Simulation summary

MoGeSi (P4/mmm) was studied in hybrid DFT (HSE06) (remark: doubtful: it includes the strain energy of another functional's geometry), where its E_f equals -0.34 eV atom⁻¹.
Within DFT (PBEsol), LaGeAl (P-6m2) (remark: doubtful) is found to have an electron-phonon resistivity at 300 K of 48.8 micro-ohm cm. In the lab, LaGeAl (body-centred tetragonal, LaPtSi type, I41md) shows a resistivity of 68 μΩ cm (single crystal, 300 K).
scheelite-type BaWO4 (I41/a) (sheared by +2.4% between the [110] and [001] axes) was studied in DFT (r2SCAN) (remark: without LO-TO splitting), where its highest optical phonon frequency at Γ equals 938 cm⁻¹. When unstrained BaWO4 (scheelite, I41/a) is measured, the highest zone-centre phonon is 926 cm⁻¹ (single crystal, 300 K, Raman scattering).
Within DFT (r2SCAN), NiB (Cmcm) (+4.5% shear strain between [010] and [100]) (remark: without LO-TO splitting) is found to have a highest optical phonon frequency at Γ of 796 cm⁻¹.
MgZr2Rh (P4mm) (+1.5% strain along the [110] axis, no transverse cell relaxation) was studied in WC, where its density of states within about 0.2 eV of the Fermi energy equals 0.528 states/eV per atom and its mean magnitude of the group velocity on the Fermi surface equals 3.858 10⁵ m/s.
Within DFT (r2SCAN), Ti2Pt2TlSb (I-42d) is found to have an atomic volume of 20.1 Å³ per atom.
Within DFT (r2SCAN), Ba2MgSb2 (P-3m1) is found to have an atomic volume of 39.5 Å³ per atom.
FePtCu2 (P4mm) was studied in TM (remark: doubtful: it includes the strain energy of another functional's geometry), where its E_f equals -0.03 eV atom⁻¹.
Na2CdCl4 (Cmmm) was studied in GW (G0W0@HSE06), where its computed lowest direct bandgap equals 6.943 eV.
Within revM06, Ba2MgSe3 (Immm) is found to have a computed energy band gap of 4.17 eV.
Within HSE06+D3(BJ), HfMoS4 (Pm) is found to have a bulk modulus B0 of 58 GPa.
Within DFT (PBEsol), TiMoN (P4/nmm) (remark: without LO-TO splitting) is found to have a highest optical phonon frequency at Γ of 634 cm⁻¹.
LaSc4 (I4/mmm) was studied in DFT (PBEsol), where its atomic volume equals 25.7 Å³ per atom.
CdSnS2 (R-3m) was studied in DFT (r2SCAN), where its lowest ω_opt(Γ) (< 0 if imaginary) equals 41.21 cm⁻¹.
ordered HfSi0.25Ge0.75 (Pm) was studied in DFT (r2SCAN), where its Si–neighbour distance averaged over the 9 closest atoms equals 2.720 Å and its Ge–neighbour distance averaged over the 9 closest atoms equals 2.754 Å.
Within DFT (PBEsol), NiLiZn5 (P4/mmm) is found to have a lowest ω_opt(Γ) (< 0 if imaginary) of 65.57 cm⁻¹.
Within PBEsol on HSE06 bands + spin-orbit coupling, Zn2InPN4 (I-4) is found to have an isotropically averaged electron mobility μe at 300 K of 415.9 cm² V⁻¹ s⁻¹, a 300 K electron mobility parallel to the basal plane of 419.0 cm² V⁻¹ s⁻¹, an electron mobility μe in the c direction at 300 K of 409.6 cm² V⁻¹ s⁻¹, an orientation-averaged mobility of holes at 300 K of 26.02 cm² V⁻¹ s⁻¹, a hole mobility within the (001) plane at 300 K of 33.91 cm² V⁻¹ s⁻¹ and a hole mobility along the c axis at 300 K of 10.21 cm² V⁻¹ s⁻¹.
ordered CsYS1.5Te0.5 (P3m1) (-1.5% (0001) biaxial strain) was studied in DFT (r2SCAN), where its unit cell dimension a equals 4.122 Å, its lattice parameter c equals 16.72 Å, its ρ equals 4.503 g cm⁻³, its mean nearest-neighbour distance equals 2.990 Å, its d_min(Y–first shell) equals 2.773 Å and its maximum first-shell bond length around yttrium equals 3.038 Å.
Within MACE-MPA-0 (machine-learned potential), L10 NiFe (-3% [100] uniaxial strain) is found to have a lowest ω_opt(Γ) (< 0 if imaginary) of 170.7 cm⁻¹.
Within CHGNet 0.3.0 (machine-learned potential), GeS2 (P3121) (+1.5% (0001) biaxial strain) is found to have an elastic strain energy of 0.964 meV atom⁻¹ and a mean in-plane stress (negative in compression) of 0.336 GPa.
Ba4CuZn (P4/mmm) was studied in DFT (r2SCAN), where its ρ0λ along c equals 25.37 10⁻¹⁶ Ω m².
Within mBEEF, HgPbSe2 (P-4m2) ((110) in-plane biaxial strain of +3%, no out-of-plane cell relaxation) is found to have an elastic strain energy of 13.91 meV atom⁻¹ and a mean in-plane stress (negative in compression) of 2.118 GPa.
Within DFT (LDA), Zr3C (Immm) (remark: doubtful: it includes the strain energy of another functional's geometry) is found to have an E_f of -0.40 eV atom⁻¹.
Within hybrid DFT (HSE06), KSe (Cmce) is found to have a computed lowest direct bandgap of 2.625 eV.
Al5As3O3 (Pmm2) was studied in SevenNet-0 (machine-learned potential), where its lowest ω_opt(Γ) (< 0 if imaginary) equals 62.79 cm⁻¹.
Within DFT (r2SCAN), SbGaSSe2 (R3m) (remark: doubtful: it includes the strain energy of another functional's geometry) is found to have an E_f of -0.46 eV atom⁻¹.
Within DFT (r2SCAN), YZr2Cu (P4mm) is found to have an E_f of -0.06 eV atom⁻¹.
Within DFT (LDA), Cs2CdCl2Br2 (I4/mmm) is found to have an εs of 7.1.
Within optB88-vdW, Tl2BaSn2Te4 (C2/m) is found to have an atomic volume of 37.7 Å³ per atom.
CoGe2 (Cmce) (+0.75% (001) biaxial strain) was studied in PET-OMat-S (machine-learned potential), where its atomic volume equals 14.8 Å³ per atom.
Within DFT (r2SCAN), CoAgSn2 (P-3m1) is found to have an electron-phonon resistivity at 300 K of 14.7 micro-ohm cm.
ScAuO3 (Cmmm) was studied in MACE-MPA-0 (machine-learned potential), where its atomic volume equals 13.5 Å³ per atom.